Ba₂CuMnF₉ (P2₁) / r2SCAN meta-GGA / net moment: 0.23 μB per atom
molybdenum dioxide (MoO₂) (Fm-3m) / DFT (PBE) / net moment: 0.67 μB per atom
cobalt chromate (CoCrO₄) (Cmcm), (010) biaxial strain, ε∥ = +2.4%, ε⊥ = 0 / DFT (PBE) / net moment: 0.50 μB per atom
NbVS3Te (P3m1) / LDA (VWN) / net moment: 0.11 μB per atom
RhCo₃Pt (R3m), biaxial ε∥ = +0.8%, (0001) plane / DFT-LDA / net moment: 1.10 μB per atom
NiPd (P-3m1), ε_[11-20] = -1.5%, uniaxial / DFT (PBE) / net moment: 0.46 μB per atom
ferric oxide (Fe₂O₃) (R-3c), (0001) biaxial strain, ε∥ = -3%, ε⊥ = 0 / DFT (PBEsol) / net moment: 0.40 μB per atom [measured: unstrained Fe2O3 (α (hematite), R-3c): saturation moment per atom 0.002 μB (in a saturating field, along perpendicular to [111], weak ferromagnetic moment of canted antiferromagnet)]
tetragonal perovskite SRO (I4/mcm), ε_[110] = +2%, uniaxial / DFT-LDA / net moment: 0.28 μB per atom [measured: unstrained SrRuO3 (GdFeO3-type orthorhombic perovskite, Pnma): saturation moment per atom 0.32 μB (approximate)]
Fe3Co2 (I4/mmm), +2.25% biaxial strain in the (001) plane / DFT (PBEsol) (remark: doubtful) / net moment: 2.28 μB per atom
vanadium dioxide (VO₂) (I4₁/amd) / MS2 / net moment: 0.33 μB per atom
SrFe₂AuGe (P4/nmm) / DFT (PBE) / net moment: 0.00 μB per atom
Co₂Pt₂PdNi (C2/m) / BLYP / net moment: 0.92 μB per atom
FePb₂TaO₆ (Fm-3m), biaxial ε∥ = +2%, (111) plane / DFT (PBEsol) (remark: doubtful) / net moment: 0.50 μB per atom
HfMoS4 (P-4m2), on the lattice of HfZrS4 / DFT (PBE) / net moment: 0.33 μB per atom
Sr₅Mn₁₄B₆C₄ (Fmmm) / DFT (PBE) / net moment: 0.86 μB per atom
Rb4MnGe2O7 (P-1) / r2SCAN meta-GGA / net moment: 0.36 μB per atom
cobalt aluminide (CoAl) (R-3m), spins antiparallel between neighbouring (11-20) planes / DFT-LDA / net moment: 0.00 μB per atom
MnCoGe (P63/mmc), -2% biaxial strain in the (0001) plane / DFT (PBEsol) / net moment: 0.91 μB per atom [measured: MnCoGe (hexagonal Ni2In-type, P63/mmc): saturation moment per atom 0.9267 μB (literature measurement)]
L12 MnNi₃, (111) biaxial strain, ε∥ = +1%, ε⊥ = 0 / r2SCAN meta-GGA / net moment: 1.38 μB per atom [measured: unstrained MnNi3 (Cu3Au type, Pm-3m): saturation moment per atom 1.1 μB (0 K, ordered)]
Cs2K2Fe3O6 (C2/m) / PBE+U / net moment: 0.00 μB per atom
α-ferrous sulfate, ε_[100] = +2.4%, uniaxial / PBE+U / net moment: 0.67 μB per atom
RhNi (R-3m), constrained to the CoNi lattice / WC / net moment: 0.00 μB per atom
Hf₂TiVN₄ (P2/m), biaxial ε∥ = -0.8%, (001) plane / DFT (PBE) / net moment: 0.00 μB per atom
chromium germanium telluride (CrGeTe₃), ultrathin sheet, biaxial in-plane strain ε = +1.2% / DFT-LDA / net moment: 0.60 μB per atom